{"formula": "NaLiNb2O6", "sg": "R3", "case": "-1.6% uniaxial strain along [0001]", "xc": "r²SCAN", "average volume per atom [Å³ per atom]": 11.3}
{"formula": "SnZrBa₂O₆", "sg": "Fm3̄m", "xc": "GGA-PBE", "average volume per atom [Å³ per atom]": 14.9}
{"formula": "B2 AgMg", "sg": "Pm3̄m", "case": "P = 8 GPa", "xc": "GGA-PBEsol", "average volume per atom [Å³ per atom]": 16.2, "measured": "AgMg (Pm-3m) at ambient pressure: volume 18.16 Å³/atom (diffraction)"}
{"formula": "Ti₈Li₃O₁₆", "sg": "P4̄m2", "case": "uniaxial strain ∥ [001]: +3%", "xc": "CHGNet 0.3.0 (machine-learned potential)", "average volume per atom [Å³ per atom]": 11.3}
{"formula": "PbSnMgBr₆", "sg": "P312", "case": "P = 8 GPa", "xc": "GGA-PBEsol", "average volume per atom [Å³ per atom]": 26.3}
{"formula": "Li₂Na₂OS", "sg": "R3̄m", "xc": "GGA-PBEsol", "average volume per atom [Å³ per atom]": 16.0}
{"formula": "ordered TiGe₀.₅Si₁.₅", "sg": "Aem2", "xc": "GGA-PBE", "average volume per atom [Å³ per atom]": 15.0}
{"formula": "rock-salt ScN", "case": "-1.5% (001) biaxial strain", "xc": "GGA-PBE", "average volume per atom [Å³ per atom]": 11.2, "measured": "unstrained ScN (Fm-3m): volume 11.39 Å³/atom (diffraction)"}
{"formula": "M'-type TaYO₄", "case": "-1% (100) biaxial strain", "xc": "GGA-PBEsol", "average volume per atom [Å³ per atom]": 11.9, "measured": "unstrained TaYO4 (P2/c): volume 12.25 Å³/atom (diffraction)"}
{"formula": "CrZrN₂", "sg": "P6̄m2", "xc": "GGA-PBE", "remark": "doubtful", "average volume per atom [Å³ per atom]": 10.6}
{"formula": "Al₂CuInO₄", "sg": "P6̄m2", "xc": "r²SCAN", "average volume per atom [Å³ per atom]": 10.8}
{"formula": "Al5GaAs6", "sg": "P31m", "xc": "PET-MAD-S 1.6 (machine-learned potential)", "average volume per atom [Å³ per atom]": 22.9}
{"formula": "Pd₃FeZr₂", "sg": "R3̄m", "xc": "PET-OMat-S (machine-learned potential)", "average volume per atom [Å³ per atom]": 16.9}
{"formula": "ordered BaZr₀.₅Ti₀.₅O₃", "sg": "Amm2", "xc": "LDA", "average volume per atom [Å³ per atom]": 13.6}
{"formula": "Ru2Co3Ni3", "sg": "P4mm", "xc": "GGA-PBE", "average volume per atom [Å³ per atom]": 11.7}
{"formula": "pyrochlore Ti₂Yb₂O₇", "xc": "r²SCAN", "average volume per atom [Å³ per atom]": 11.3, "measured": "volume 11.68 Å³/atom (diffraction)"}
{"formula": "NbBiO₄", "sg": "Cmmm", "xc": "r²SCAN", "average volume per atom [Å³ per atom]": 14.1, "measured": "NbBiO4 (P-1): volume 13.55 Å³/atom (diffraction)"}
{"formula": "MnO", "sg": "R3̄m", "xc": "GGA-PBEsol", "average volume per atom [Å³ per atom]": 10.4, "measured": "MnO (Fm-3m): volume 10.99 Å³/atom (diffraction)"}
{"formula": "KHF2", "sg": "I4/mcm", "case": "-2.4% biaxial strain in the (110) plane", "xc": "PET-OMAD-S (machine-learned potential)", "average volume per atom [Å³ per atom]": 12.9, "measured": "unstrained KHF2 (I4/mcm): volume 13.68 Å³/atom (diffraction)"}
{"formula": "WNi", "sg": "P4/mmm", "case": "-0.8% biaxial strain in the (001) plane", "xc": "GGA-PBEsol", "average volume per atom [Å³ per atom]": 12.9}
{"formula": "cubic CaF₂", "case": "uniaxial strain ∥ [110]: -1.5%", "xc": "PET-OMAD-S (machine-learned potential)", "average volume per atom [Å³ per atom]": 13.2, "measured": "unstrained CaF2 (Fm-3m): volume 13.59 Å³/atom (diffraction)"}
{"formula": "Sn2Si", "sg": "Imma", "case": "-0.5% uniaxial strain along [010]", "xc": "GFN1-xTB (tight binding)", "average volume per atom [Å³ per atom]": 29.2}
{"formula": "AlVB₄", "sg": "Pmmm", "xc": "MACE-MPA-0 (machine-learned potential)", "average volume per atom [Å³ per atom]": 8.1}
{"formula": "Ni4GeSi3", "sg": "P21", "xc": "r²SCAN", "average volume per atom [Å³ per atom]": 11.5}
{"formula": "antifluorite Mg₂Si", "xc": "GGA-PBE", "average volume per atom [Å³ per atom]": 21.4, "measured": "volume 21.22 Å³/atom (diffraction)"}
{"formula": "Na₆AsPSe₈", "sg": "P4̄", "case": "-1.5% (001) biaxial strain", "xc": "MACE-MPA-0 (machine-learned potential)", "remark": "doubtful", "average volume per atom [Å³ per atom]": 25.4}
{"formula": "double perovskite AgRb₂SbCl₆", "case": "-1.2% (111) biaxial strain", "xc": "LDA", "average volume per atom [Å³ per atom]": 27.4}
{"formula": "rock-salt NbC", "xc": "LDA", "average volume per atom [Å³ per atom]": 10.7, "measured": "volume 11.16 Å³/atom (diffraction)"}
{"formula": "VTiF₆Cl₂", "sg": "Fm3̄m", "xc": "PET-OMat-S (machine-learned potential)", "average volume per atom [Å³ per atom]": 13.4}
{"formula": "Ni₂PtMn", "sg": "R3̄m", "xc": "PET-OMat-S (machine-learned potential)", "remark": "not the ground state", "average volume per atom [Å³ per atom]": 12.9}
{"formula": "Ga5AlP2As4", "sg": "R3", "xc": "GFN1-xTB (tight binding)", "average volume per atom [Å³ per atom]": 23.1}
{"formula": "ordered Ge₀.₅Si₀.₅O₂", "sg": "P4̄2₁m", "xc": "r2SCAN+D3(BJ)-ATM", "average volume per atom [Å³ per atom]": 8.5}